{"formula": "CaZn2AlSi", "sg": "Imm2, orthorhombic", "xc": "DFT-LDA", "computed band gap [eV]": 0.0}
{"formula": "TiVMo2N4", "sg": "P-6m2, hexagonal", "case": "(11-20) face, d_slab = 7.0 Å", "xc": "HSE06 hybrid DFT", "computed band gap [eV]": 0.0}
{"formula": "scheelite-type CaMoO4", "xc": "HSE06 hybrid DFT", "computed band gap [eV]": 5.1, "measured": "band gap 4.5 eV (tetragonal scheelite, single crystal, optical absorption)"}
{"formula": "IrCo3Si2", "sg": "Pmc2_1, orthorhombic", "xc": "HSE06 hybrid DFT", "computed band gap [eV]": 0.0}